First-principles data

PET-MAD-S 1.6 (machine-learned potential) run on hexagonal HfRhSi (P6̄2m) finished: G_H = 99.84 GPa, isotropic Young's modulus in the Voigt–Reuss–Hill (VRH) scheme = 253.0 GPa, elastic stiffness constant C11 = 325.5 GPa, elastic stiffness constant C12 = 102.4 GPa, elastic stiffness constant C13 = 130.1 GPa, elastic stiffness constant C33 = 255.7 GPa
r2SCAN+rVV10 run on Mo2STe3 (P3m1), Bi substituting for Te (site 3 of 3), 1 in 12 finished: ΔE_sub = 0.99 eV
WC run on Cu3Au-type PdAu₃ finished: DOS within ~0.4 eV of E_F = 0.382 states/eV per atom, enthalpy of mixing ΔH_mix with respect to pure Fm3̄m palladium and Fm3̄m gold = -64.24 meV atom⁻¹
PBE+D3(BJ) run on monoclinic ZrTiSe₄ (P2/m), two-dimensional crystal, number of layers: 1 finished: average nearest-neighbor distance = 2.592 Å, thickness d from the bottommost to the topmost atom = 3.217 Å, lattice parameter along the a axis = 3.623 Å, b-axis lattice constant = 6.273 Å
PBE+D3(BJ) run on GeSiCSn (P3m1), B substituting for C, 25% B finished: DOS within ~0.4 eV of E_F = 0.121 states/eV per atom
PBE+D3(BJ) run on trigonal SnSeTe (P3m1), two-dimensional crystal, 2-layer (remark: doubtful) finished: electron work function = 4.93 eV
DFT (PBEsol) run on hexagonal Be₉Mg₂Ga (P6̄2m) (remark: doubtful: the cell and its end members may not have kept one structure) finished: excess enthalpy over a mechanical mixture of P6̄m2 Be₃Mg and P6̄m2 Be₃Ga = -59.02 meV atom⁻¹
LDA (VWN) run on hexagonal Fe₃Sn (P6₃/mmc) finished: net spin moment = 1.59 μ_B/atom; vs measured: net moment = 1.7 μB/atom (at 2 K, by SQUID magnetometry, on a single crystal)
PBE+D3(BJ) run on rhombohedral InGaSSe (R3m), two-dimensional crystal, number of layers: 1 finished: ionization energy = 5.86 eV
DFT (PBEsol) run on CSi3 (R3m), (11-20) surface, 10.2 Å film finished: DOS within ~0.2 eV of E_F = 0.308 states/eV per atom
DFT (PBEsol) run on NiAs-type chromium antimonide, (112̄0)-oriented surface, slab thickness = 3.9 Å finished: electron work function = 5.06 eV
DFT (PBEsol) run on hexagonal PdNi (P6̄m2) finished: net spin moment = 0.53 μ_B/atom
HSE03 run on 4H-silicon carbide, (101̄0)-oriented surface, H-terminated 5.3 Å slab finished: calculated energy band gap = 3.97 eV; vs measured: bulk SiC (4H, P63mc): band gap = 3.26 eV (indirect)
DFT-LDA run on B33 ZrNi (Cmcm), (010)-oriented surface, slab thickness = 4.9 Å (remark: doubtful: it includes the strain energy of another functional's geometry) finished: E_surf = 1.85 J/m2
PET-OMat-S (machine-learned potential) run on triclinic Zr₂Ta₅C₇ (P1̄), point defect Zr(Ta)⁰ (site 3 of 3), 28-atom supercell, referenced to the pure elements finished: formation energy = -0.62 eV
DFT (PBEsol) run on monoclinic YLuTa₂O₈ (C2), point defect Luᵢ⁰, 24-atom supercell, referenced to the pure elements finished: formation energy = 3.12 eV